Computed values

MACE-MPA-0 (machine-learned potential) predicts that GeTaCSn (Pmm2) (remark: doubtful: it relaxed to a cell whose proportions differ from the given one's by over 8%) has a compression modulus of 71 GPa.
MS2 predicts that γ-TiAl (P4/mmm) has a volume of 16.0 A^3/atom.
PBE gives BiAuTe<sub>2</sub> (P3m1) a DOS near E<sub>F</sub> (about ±0.2 eV) of 0.271 states/eV per atom and an avg. Fermi velocity v<sub>F</sub> of 4.060 10⁵ m/s.
PBE predicts that In<sub>2</sub>B<sub>2</sub>PSbAs<sub>2</sub> (C2) has a calculated band gap of 0.17 eV.
r²SCAN gives Re<sub>7</sub>Ti (P2/m) a mass density of 18.90 g cm⁻³, an average nearest-neighbor distance of 2.645 Å, a lattice parameter along the a axis of 2.707 Å, a unit cell dimension b of 8.703 Å, a c of 5.128 Å and an interaxial angle β in the conventional cell of 100.7 deg.
r²SCAN gives GeSiO<sub>4</sub> (Cmmm) (+2.4% uniaxial strain along [100], other dimensions held) a strain-induced change in total energy of 8.504 meV per atom and an applied uniaxial stress (σ > 0 for tension) of 12.81 GPa.
PBEsol predicts that luzonite-type GaIn<sub>3</sub>As<sub>4</sub> (P-43m) has an estimated Vickers hardness (empirical correlation) of 4.277 GPa, an isotropic aggregate V<sub>P</sub> of 4.168 km/s, a transverse sound velocity v<sub>t</sub> of the polycrystalline aggregate of 2.263 km/s and a Θ<sub>D</sub> (elastic) of 251.2 K.
Stillinger-Weber (force field) gives Cd<sub>6</sub>Se<sub>5</sub>Te (Cm) (remark: without LO-TO splitting) a highest Γ-point phonon frequency of 255 cm^-1.
PBE predicts that NiFe (Fmmm) has a net magnetic moment μ of 1.57 μB per atom. When Fe0.5Ni0.5 (alloy, Fm-3m) is measured, the saturation moment per atom is 1.69 μB (experimental value quoted from Swartzendruber et al.).
HSE06 gives Al<sub>2</sub>Ga<sub>3</sub>InP<sub>2</sub>As<sub>4</sub> (P1) (remark: doubtful: it includes the strain energy of another functional's geometry) an E<sub>rel</sub> (reference: P1 ordering, 50% unlike pairs) of 1.644 meV per atom.
PBE predicts that MgZn2In2O6 (R3m) (+2.4% biaxial strain in the (0001) plane) has a calculated smallest valence-to-conduction band gap at the same k-point of 0.861 eV.
PET-OMAD-S (machine-learned potential) gives In3As2Sb (Imm2) a Θ<sub>D</sub> (elastic) of 214.1 K.